Simulation summary

DD-r2SCANH gives ZnAlBO₄ (#82) (+1.6% biaxial strain in the (001) plane) a calculated VBM–CBM gap of 7.9 eV.
GLLB-SC predicts that zinc-blende BeO has a calculated VBM–CBM gap of 11.1 eV. Experimentally, BeO (P63mc) has a band gap of 10.6 eV.
r²SCAN gives PdGa2 (Fm-3m) a calculated VBM–CBM gap of 0.0 eV.
TPSSh gives Fr4BiAsSb4 (Fmm2) a calculated VBM–CBM gap of 0.8 eV.
WC predicts that NaSrInF6 (P312) has a calculated VBM–CBM gap of 5.6 eV.
optB86b-vdW predicts that In₃NAsSb (#156) (+0.5% uniaxial strain along [1-100]) has a calculated VBM–CBM gap of 0.0 eV.
DD-r2SCANH gives IO₂F (#9) (+3% biaxial strain in the (010) plane) a calculated VBM–CBM gap of 4.5 eV.
LDA predicts that SrMoF₆ (#12) (+1.5% biaxial strain in the (100) plane, other dimensions held) has a calculated VBM–CBM gap of 0.0 eV.
HSE gives HfTaTi₂N₂ (#6) a calculated VBM–CBM gap of 0.0 eV.
GGA-PBEsol gives zircon-type ScVO₄ a calculated VBM–CBM gap of 2.6 eV. Measurements on it find an optical gap of 3.49 eV (77 K, lowest band of the luminescence excitation spectrum).
HSE predicts that GeSiO₄ (#65) (at 3 GPa) has a calculated VBM–CBM gap of 5.4 eV.
WC gives La₃Ge (#221) a calculated VBM–CBM gap of 0.0 eV.
GGA-PBEsol gives In₄NAs₃ (#38) (-2.25% biaxial strain in the (001) plane) a calculated VBM–CBM gap of 0.0 eV.
HSE predicts that Sc₂RhSn (#123) has a calculated VBM–CBM gap of 0.0 eV.
HISS gives InGa₅BAs₇ (#160) (+3% uniaxial strain along [0001]) a calculated VBM–CBM gap of 0.4 eV.
HSE predicts that LiCu₃ (#221) (+2.4% shear strain between [110] and [001]) has a calculated VBM–CBM gap of 0.0 eV.
GGA-PBEsol predicts that K2OsO2BrCl3 (Fmm2) has a calculated VBM–CBM gap of 1.5 eV.
SCAN gives ScZnGaIn (Pmmm) a calculated VBM–CBM gap of 0.0 eV.
M11 gives BeCd₂SSe₂ (#156) a calculated VBM–CBM gap of 5.1 eV.
GGA-PBEsol gives CaMnF₆ (#148) (-1.5% uniaxial strain along [0001]) a calculated VBM–CBM gap of 2.4 eV.
M11-L predicts that GaAl₃N₃P (#8) (+3% biaxial strain in the (010) plane) has a calculated VBM–CBM gap of 0.0 eV.
GGA-PBEsol predicts that Al₂Se₂Te (#109) (-4.5% uniaxial strain along [100], other dimensions held) has a calculated VBM–CBM gap of 2.0 eV.
MN12-SX gives NaBeAs (#187) a calculated VBM–CBM gap of 1.3 eV.
rSCAN gives AlBN₂ (#156) (-1% biaxial strain in the (0001) plane) a calculated VBM–CBM gap of 4.8 eV.
rVV10 predicts that F (C2/m) has a calculated VBM–CBM gap of 2.0 eV.
MS1 predicts that YNi₄Si (#65) has a calculated VBM–CBM gap of 0.0 eV.
HSE predicts that Ga₂SbS₄ (#87) (remark: doubtful: a missing or small moment may come from starting with too little spin, or none) has a calculated VBM–CBM gap of 0.0 eV.
HSE gives Cs₂LiTlCl₆ (#225) (+1% biaxial strain in the (001) plane) a calculated VBM–CBM gap of 2.8 eV.
LDA gives antiferroelectric KCN (+4.5% shear strain between [001] and [100]) a calculated VBM–CBM gap of 5.0 eV.
DD-RSH-CAM gives KTlPb₂Cl₆ (#146) (+1% biaxial strain in the (10-10) plane) a calculated VBM–CBM gap of 4.9 eV.
rev-vdW-DF2 predicts that AlSiTe (#166) (+3% shear strain between [1-100] and [0001]) has a calculated VBM–CBM gap of 0.8 eV.
GLLB-SC predicts that Tl₂TiBr₆ (#12) has a calculated VBM–CBM gap of 2.7 eV.